SrCa2Mg2Ga2 (R-3m) by r2SCAN -> mean atomic volume 28.4 A^3/atom
Cs2YbCuCl6 (Fm-3m) by r2SCAN+rVV10 -> mean atomic volume 27.0 A^3/atom
La2Sb (P4/nmm) by r2SCAN+rVV10 -> mean atomic volume 32.9 A^3/atom; vs measured: La2Sb (I4/mmm): volume 32.32 Å³/atom (diffraction)
ordered Ta0.8Nb0.2 (I4/m) by r2SCAN -> mean atomic volume 18.0 A^3/atom
C12H6Cl2N4O5 (P-1) by r2SCAN+rVV10 -> mean atomic volume 11.7 A^3/atom
AgTeO4 (Pca21) by r2SCAN -> mean atomic volume 12.2 A^3/atom
Ca2Rh3Si (R-3m) by r2SCAN -> mean atomic volume 17.1 A^3/atom
K2NpSnS4 (P2/m) by r2SCAN+rVV10 -> mean atomic volume 26.6 A^3/atom
In2SnBi2 (C2/m) by r2SCAN+rVV10 -> mean atomic volume 29.1 A^3/atom
Rb4NpPu3S8 (R-3m) by r2SCAN+rVV10 -> mean atomic volume 28.4 A^3/atom
C36H26Cl2N2O8 (P-1) by r2SCAN+rVV10 -> mean atomic volume 9.8 A^3/atom
NbAsSe5 (P2_1/m) by r2SCAN+rVV10 -> mean atomic volume 22.9 A^3/atom
Hf3Fe2Ag (P4/mmm) by r2SCAN -> mean atomic volume 17.1 A^3/atom
ordered Cs1.5Na0.5ThS3 (C2/m) by r2SCAN+rVV10 -> mean atomic volume 31.1 A^3/atom
YAu4Al3 (P4/mmm) by r2SCAN -> mean atomic volume 19.2 A^3/atom
YScAu4Ga2 (R-3m) by r2SCAN -> mean atomic volume 18.8 A^3/atom